First-principles data

monoclinic Co1 Fe1 Pr2 Si6 (#8), (010) surface plane, ISPIN = 1
functional: r2SCAN
work function Φ: 3.97 eV

Pb2OS (P4/nmm)
functional: HSE06+D3
formation energy per atom: -0.76 eV atom⁻¹

Ba2Pd2Zn (C2/c), (11-1) surface
functional: r2SCAN
E_surf: 0.49 J/m2

zavaritskite (bismuth oxyfluoride) (#129), (001) surface plane, atoms: as cut
functional: r²SCAN+rVV10
ionization energy (IE) calculated with a semilocal XC functional: 7.30 eV
electron affinity (semilocal DFT): 3.55 eV

CuBr doped to 10^15.1 cm⁻³ with lithium and grown at 200 °C with the anion chemical potential a fraction 1 of the way from the anion-poor to the anion-rich limit
functional: HSE (33% exact exchange) defect energies in mass action
remark: a lower limit
decimal logarithm of the solubility in atoms per cubic centimetre: 21.50

orthorhombic calcium silicon nitride (CaSiN₂) (#19)
functional: r2SCAN
volume per atom: 11.9 Å^3/atom
observed: CaSiN2 (Pbca): volume = 12.11 Å³/atom (150 K, diffraction)

Os(0001) surface under +2% strain at 25 °C and 1000 Pa
functional: RPBE
remark: counted from water less hydrogen
energy of O(ads): -0.20 eV

orthorhombic Ga1 N1 Nb3 (#63)
functional: r2SCAN
volume per atom: 14.5 Å^3/atom

BaNiSi2 (Cmcm), (111) surface, no spin
functional: r2SCAN
E_surf: 0.66 J/m2

hexagonal B4 In1 Ir3 (#176)
functional: r2SCAN
volume per atom: 11.1 Å^3/atom

orthorhombic Au1 Ba1 Sn1 (#62)
functional: PBE
formation energy per atom: -0.70 eV atom⁻¹

monoclinic Ag2 O5 Si2 (#7), start: r²SCAN
functional: G₀W₀@r²SCAN
minimum direct gap from r²SCAN-based G₀W₀: 3.88 eV
lowest direct bandgap relative to the fundamental bandgap (one-shot GW from r2SCAN): 0.29 eV

rhombohedral Al3 Cu2 Ge1 (#160), (0001) surface plane
functional: r2SCAN
E_surf: 1.02 J/m2

3C-GaN voltage-blocking layer 10 µm thick with a dopant concentration of 7·10¹⁵ cm⁻³
functional: VASP (PBE)
breakdown voltage: 738 V
log10 of the tunneling current at the breakdown voltage: -4.55 A/cm²
v_drift of electrons at breakdown: 1.21 10⁷ cm/s
hole ionization threshold: 2.93 eV

orthorhombic potassium formate (KHCO₂) (#63)
functional: r2SCAN
ρ_calc: 2.04 g/cm3
E_compound − E_competing phases: 96 meV/atom
cohesive energy per atom: 4.67 eV atom⁻¹

monoclinic Ge2 Ir1 La2 (#12)
functional: r²SCAN+rVV10
net magnetization: 0.00 Bohr magnetons per atom

monoclinic I1 Nb1 O2 (#11)
functional: r²SCAN+D4
net magnetization: 0.00 Bohr magnetons per atom

Ru2Pd2Pt (P-3m1)
functional: r2SCAN
net magnetization: 0.00 Bohr magnetons per atom

defect chalcopyrite HgGa2Se4 (I-4)
functional: HSE06+D3
net magnetization: 0.00 Bohr magnetons per atom

rhombohedral Ba2 I2 Rh1 (#166)
functional: vdW-DF3-opt2
net magnetization: 0.00 Bohr magnetons per atom

tetragonal H1 N1 Th1 (#131)
functional: r²SCAN+rVV10
ρ_calc: 9.40 g/cm3
E_compound − E_competing phases: 55 meV/atom
cohesive energy per atom: 5.93 eV atom⁻¹

tetragonal B2 Cs1 Pt2 (#139), (101) surface plane
functional: r²SCAN+rVV10
work function Φ: 3.88 eV

orthorhombic Ba1 O5 Sb1 Ta1 (#62)
functional: r2SCAN
calculated Eg^dir: 3.02 eV

hexagonal Ga1 Pt1 Zr1 (#189)
functional: r2SCAN
ρ_calc: 11.20 g/cm3
E_compound − E_competing phases: 9 meV/atom
cohesive energy per atom: 5.81 eV atom⁻¹
electronic density of states at the Fermi level N(EF): 0.21 per eV per atom

La2Ir2Ga (Cmce)
functional: r2SCAN
ρ_calc: 10.96 g/cm3
E_compound − E_competing phases: 30 meV/atom
cohesive energy per atom: 5.81 eV atom⁻¹
electronic density of states at the Fermi level N(EF): 0.77 per eV per atom

Zr2AlN (P63/mmc)
functional: r²SCAN+rVV10
net magnetization: 0.00 Bohr magnetons per atom

NaHf4SiSb2 (I4/mcm), (110) surface
functional: r2SCAN
work function Φ: 3.30 eV

KZnScTe3 (Cmcm)
functional: r2SCAN
ρ_calc: 4.69 g/cm3
E_compound − E_competing phases: 8 meV/atom
cohesive energy per atom: 3.37 eV atom⁻¹

monoclinic Al4 Co2 Ni3 (#12)
functional: r2SCAN
maximum on-site magnetic moment: 2.08 μ_B
saturation magnetisation μ_0M_s: 0.38 T
magnitude of the spin polarization at the Fermi level: 20 %
magnetic energy difference ΔE = E_other − EFM (lowest-energy other order): 5 meV per magnetic atom

Pt2HfAl (P63/mmc), (0001) surface
functional: r²SCAN+rVV10
E_surf: 2.43 J/m2

trigonal Ag7 Pt2 (#164)
functional: r²SCAN+rVV10
calculated band gap: 0.00 eV

orthorhombic Ga1 Ir1 La1 (#62)
functional: r2SCAN
volume per atom: 20.8 Å^3/atom